First-principles data

CuS (Pmmn) by rVV10 -> volume per atom 17.8 Å³/atom; vs measured: CuS (P63/mmc): volume = 17.01 Å³/atom (diffraction)